First-principles data

## BaLa<sub>2</sub>MnS<sub>5</sub> (No. 140), spin-polarized, FM
hybrid DFT (HSE06) results
maximum local spin moment: 4.335 μB
lab value: BaLa2MnS5 (I4/mcm): ordered moment 4.21 μB (for Mn, at 7 K, by neutron diffraction, on a powder)

## Hf<sub>8</sub>V (No. 139), cell parameters taken from Ta<sub>8</sub>V
DFT-PBEsol results
mean nearest-neighbour distance: 2.762 Å
average Hf-site bond length (first coordination sphere): 2.938 Å

## ordered Hf$_{0.5}$Ti$_{0.5}$Sn$_2$Al$_3$ (I-42m), on the lattice of HfTiGa4Al6
v2-sregTM results
electronic density of states near the Fermi level (within about 0.4 eV): 0.377 states/eV per atom

## Pd3Pb4 (R-3m), on the lattice of Pd3Sn4
DFT (r2SCAN) results
calculated band gap: 0.00 eV

## Hf3PdCoAuAl3 (P-6)
BEEF-vdW results
electronic density of states near the Fermi level (within about 0.2 eV): 0.423 states/eV per atom

## Mg<sub>4</sub>NiRhRu<sub>2</sub>Sb<sub>4</sub> (No. 23)
PET-OMat-S (machine-learned potential) results
formation energy from the elements: -0.35 eV per atom

## HfTa<sub>2</sub>VO<sub>8</sub> (No. 21), external pressure of 6 GPa
DFT-PBEsol results
average volume per atom: 12.3 Å^3/atom

## Hf<sub>2</sub>Mn<sub>3</sub>Ni (No. 166)
GAM results
electronic density of states near the Fermi level (within about 0.2 eV): 0.980 states/eV per atom

## Pb<sub>6</sub>CdSTe<sub>6</sub> (No. 160), +0.5% biaxial strain parallel to (0001)
DFT (r2SCAN) results
length of lattice vector a: 4.542 Å
lattice parameter c: 76.96 Å
density: 7.802 g/cc
mean nearest-neighbour distance: 3.171 Å
minimum first-shell coordination distance d<sub>min</sub> of Cd: 3.089 Å
first-shell Cd bond distance (max.): 3.093 Å

## NbNi<sub>2</sub>Cu<sub>3</sub>Al<sub>2</sub> (No. 156)
hybrid DFT (HSE06) results
remark: doubtful: it includes the strain energy of another functional's geometry
formation energy from the elements: -0.16 eV per atom

## WCo<sub>7</sub> (No. 225), +2% biaxial strain parallel to (001)
hybrid DFT (HSE06) results
net magnetic moment μ: 1.59 μ_B/atom

## Ba<sub>2</sub>FeF<sub>6</sub> (No. 139)
DFT (r2SCAN) results
average volume per atom: 15.2 Å^3/atom

## MnFe2Ni5 (Cmmm)
DFT (LDA) results
net magnetic moment μ: 1.34 μ_B/atom

## V<sub>4</sub>CdO<sub>10</sub> (No. 38), uniaxial strain ∥ [001]: +0.75%
PBEsol+DMFT results
largest long-lived d-shell local moment in the paramagnetic state: 1.021 μB
instantaneous d-shell moment (maximum over sites): 1.622 μB

## SiO<sub>2</sub> (No. 19), -0.5% biaxial strain parallel to (001)
non-SCC DFTB (tight binding) results
strain energy per atom: 0.087 meV atom⁻¹
average in-plane stress (tensile positive): -0.254 GPa

## TaNbCN (No. 5)
DFT (r2SCAN) results
electronic density of states near the Fermi level (within about 0.4 eV): 0.290 states/eV per atom
relative energy E<sub>rel</sub> (reference: C2/m ordering): 0.376 meV atom⁻¹